{"formula": "Ag3CuScMg", "sg": "No. 160", "xc": "DFT-r2SCAN", "atomic volume [Å³ per atom]": 17.9}
{"formula": "SnRhV", "sg": "No. 216", "xc": "PET-MAD-S 1.6+D3(BJ) (machine-learned potential)", "atomic volume [Å³ per atom]": 17.9}
{"formula": "BaS2 (barium disulfide)", "sg": "No. 71", "xc": "DFT-HSE06", "atomic volume [Å³ per atom]": 30.5, "experiment": "BaS2 (C2/c): volume = 29.04 Å³/atom (diffraction)"}
{"formula": "Ni2BaSi", "sg": "No. 166", "xc": "MACE-MPA-0 (machine-learned potential)", "atomic volume [Å³ per atom]": 20.3}
{"formula": "Ca2SF2", "sg": "P-3m1", "xc": "AM05", "atomic volume [Å³ per atom]": 17.1}
{"formula": "Be2Li3NaTeS3", "sg": "No. 8", "xc": "HISS", "atomic volume [Å³ per atom]": 18.4}
{"formula": "InZn2LaMg", "sg": "No. 22", "xc": "r2SCAN+SOC", "atomic volume [Å³ per atom]": 22.5}
{"formula": "Au2RuY3", "sg": "No. 123", "xc": "vdW-DF3-opt2", "atomic volume [Å³ per atom]": 21.5}
{"formula": "Pt2YLa", "sg": "No. 38", "xc": "r2SCAN+SOC", "atomic volume [Å³ per atom]": 23.6}
{"formula": "Zn3HgS3Te", "sg": "No. 160", "case": "+1.6% uniaxial strain along [1-100]", "xc": "r2SCANh+SOC", "atomic volume [Å³ per atom]": 23.1}
{"formula": "SnInSb", "sg": "No. 156", "case": "-0.75% uniaxial strain along [0001]", "xc": "DFT-r2SCAN", "atomic volume [Å³ per atom]": 29.5}
{"formula": "GaSe2", "sg": "P1", "xc": "PET-OMAD-S (machine-learned potential)", "atomic volume [Å³ per atom]": 24.1}